Be4 O3 S1 (space group #215) by GGA-PBEsol => static relative permittivity 9.3
Ba2SrF6 (space group Immm) by HSE06 hybrid DFT => calculated energy band gap 8.74 eV
Au2 Hf1 (space group #139) by PET-OMAD-S (machine-learned potential) => volume 17.9 Å^3/atom
wurtzite CdS (space group P63mc) by GGA-PBEsol => calculated energy band gap 1.08 eV [observed: band gap = 2.4 eV (bulk)]
Pb1 Sc3 (space group #194) by HSE06 hybrid DFT => C44 50.60 GPa, Poisson's ratio (Voigt–Reuss–Hill average) 0.283, longitudinal wave velocity of the polycrystalline aggregate 4.333 km s⁻¹, transverse sound velocity v_t of the polycrystalline aggregate 2.384 km s⁻¹, θ_D from the mean sound velocity 275.6 K
B1 Cl2 O3 Rb1 Zn2 (space group #155) by HSE06 hybrid DFT => calculated energy band gap 5.61 eV [observed: optical gap = 6.26 eV (UV absorption)]
As2 Ni2 Zr1 (space group #139) by HSE06 hybrid DFT => volume 14.7 Å^3/atom
C1 Cu1 Mo2 (space group #194) by SevenNet-l3i5 (machine-learned potential) => G_H 57.88 GPa, E_Hill 157.9 GPa, C11 238.0 GPa, C12 141.9 GPa, C13 174.8 GPa, C33 317.1 GPa
Mg2 Pd2 Sc1 (space group #12), +0.8% [001] uniaxial strain by GGA-PBEsol => volume 17.3 Å^3/atom
Nb2Rh (space group I4/mcm) by r²SCAN+D3(BJ)-ATM => DOS within ~0.2 eV of E_F 0.767 states/eV per atom
Au1 Ga1 Pd2 Sn1 (space group #156) by r2SCAN meta-GGA => mass per unit volume 10.80 g/cm3, average nearest-neighbor distance 2.618 Å, a-axis lattice constant 4.412 Å, unit cell dimension c 5.457 Å, average of the 8 shortest interatomic distances from the Ga site 2.833 Å
Al1 Ga1 Zn2 Zr2 (space group #187) by r2SCAN meta-GGA => ρλ along the c-axis 10.33 10⁻¹⁶ Ω m²
Ni4 Pt1 Zr1 (space group #216) by r2SCAN meta-GGA => DOS within ~0.2 eV of E_F 0.941 states/eV per atom
Mn1 Rh1 (space group #221), under biaxial strain of +2.4% in the (110) plane by CHGNet 0.3.0 (machine-learned potential) => lowest q = 0 optical phonon frequency ν_opt (minus sign if imaginary) 79.70 1/cm
Ba1 Ca1 O3 Pt1 (space group #12) by MACE-MPA-0 (machine-learned potential) => volume 16.0 Å^3/atom
Mg4AsPN6 (space group Cm) by GGA-PBEsol => hole effective mass m_h* harmonically averaged over directions 1.341 m_e, G_H 76.22 GPa, E_Hill 194.3 GPa, ω_max(Γ) of the simulation cell 954.6 1/cm, alloy formation enthalpy from the Cmc21 parent compounds Mg2PN3 and Mg2AsN3 5.906 meV/atom, Poisson's ratio (Voigt–Reuss–Hill average) 0.275
BaCaTe2 (space group P4/mmm) by DD-r²SCANH => calculated energy band gap 2.85 eV
LiHfIrGe (space group F-43m) by mTASK => calculated energy band gap 1.94 eV
Ir3 Nb1 (space group #221) by DFT-LDA => DOS within ~0.2 eV of E_F 0.397 states/eV per atom, ⟨v_F⟩ 6.231 10⁵ m/s
Cd2MgS2Te (space group I-4m2) by HSE06 hybrid DFT (remark: without LO-TO splitting) => highest Γ-point phonon frequency 323 1/cm
Ca1 S2 (space group #63) by HSE06 hybrid DFT => calculated energy band gap 1.58 eV
O2 S6 Si1 Sn6 (space group #44) by rVV10 => m_e* 0.48 m_e
K2PtCl6-type K2RuBr6 by r2SCAN meta-GGA => a-axis lattice constant 10.32 Å, mass per unit volume 3.974 g/cm3, average nearest-neighbor distance 2.747 Å
Ge4 Si3 Sn5 (space group #156) by r²SCAN+SOC => E_f 0.15 eV atom⁻¹
Co1 Lu1 Zn1 (space group #74) by GGA-PBEsol => θ_D from the mean sound velocity 304.1 K
Au2 Ga1 Mn1 (space group #225) by r2SCAN meta-GGA => DOS within ~0.2 eV of E_F 0.365 states/eV per atom, ⟨v_F⟩ 9.371 10⁵ m/s, spin polarization P close to the Fermi level -22.61 %, largest atomic spin magnetic moment 4.232 μ_B
Mg1 Rh1 Zn1 (space group #38), under biaxial strain of +1% in the (100) plane by HSE06 hybrid DFT => DOS within ~0.2 eV of E_F 0.213 states/eV per atom, strain energy 2.189 meV/atom, average in-plane stress (tensile positive) 2.245 GPa
Al5 Mo1 (space group #189) by r²SCAN+rVV10 => DOS within ~0.2 eV of E_F 0.524 states/eV per atom
O1 Ra2 S1 (space group #44) by GGA-PBEsol => G_H 13.26 GPa, E_Hill 36.05 GPa, ω_max(Γ) of the simulation cell 331.1 1/cm, alloy formation enthalpy from the P63/mmc parent compounds RaO and RaS 94.03 meV/atom, Poisson's ratio (Voigt–Reuss–Hill average) 0.360, longitudinal wave velocity of the polycrystalline aggregate 2.900 km s⁻¹
Ag1 Co2 Ni3 (space group #123), biaxially strained by +1.5% in the (001) plane, cell otherwise fixed by GGA-PBEsol => net spin moment 0.89 Bohr magnetons per atom
spinel MgV2O4 (space group #227), -0.8% [001] uniaxial strain by rev-vdW-DF2+U (remark: not the ground state) => DOS within ~0.4 eV of E_F 0.457 states/eV per atom, spin polarization P close to the Fermi level 100 %, largest atomic spin magnetic moment 1.894 μ_B [observed: MgV2O4 (Fd-3m): ordered moment = 0.47 μB (for V, the component along c, at a low temperature, by neutron diffraction, on a single crystal)]
C1 Ge1 Si1 (space group #44), -1.5% [100] uniaxial strain by optB88-vdW => volume 14.5 Å^3/atom